Simulation summary

With optB88-vdW, we obtain for K₄H₄TeSSe₂ in Cm, No. 8 an electron effective mass of 0.36 electron masses.
With DD-r2SCANH, we obtain for Ca₄NBiTe in Cmcm, No. 63 a computed band gap of 1.6 eV.
Calculations on BeCd₃Te₄ in P3m1, No. 156 with SevenNet-0 (machine-learned potential) yield a formation energy of -0.4 eV per atom.
Calculations on InAl3AsSb3 in Cm (+3% biaxial strain in the (001) plane) with PBEsol yield an energy relative to the unstrained cell of 14.20 meV/atom and a mean in-plane stress, positive in tension of 2.571 GPa.
With HSE06, we obtain for Ga₄TiO₈ in C2/m, No. 12 a computed band gap of 4.3 eV.
With HISS, we obtain for RuCu₃Al₄ in P4/mmm, No. 123 a volume of 13 Å³ per atom.
With HSE06, we obtain for Cu3Au-type TiIr₃ (+2% (111) biaxial strain, out-of-plane dimension fixed) a lowest optical phonon at the zone centre (negative if imaginary) of 115.5 cm⁻¹.
Calculations on Na₂CaHfTe₄ in P2/m, No. 10 (P = 4 GPa) with revM11 yield a computed smallest direct gap of 5.027 eV.
With r2SCAN, we obtain for In₂Al₂PSb₃ in R3m, No. 160 (-1% biaxial strain parallel to (0001)) a strain normal to the (0001) plane of 0.546 %.
Calculations on BaAgSO in Pmmm, No. 47 with PBEsol (remark: doubtful: the cell and its end members may not have kept one structure) yield an energy of mixing from BaAgO2 and BaAgS2 in the P4/mmm structure of 184.1 meV/atom.
With PBEsol, we obtain for W₂Mo₄RuAg in Pmmm, No. 47 a volume of 15 Å³ per atom.
Calculations on rocksalt ZnO in Fm3̄m, No. 225 (uniaxial [001] strain of +1%, laterally clamped) with HSE06 (remark: without LO-TO splitting) yield a highest zone-center phonon of 237 cm⁻¹. Experiment gives ZnO (P63mc) a highest zone-centre phonon of 552 cm⁻¹ (the silent B1 mode, at 10 K, by inelastic neutron scattering, on a single crystal).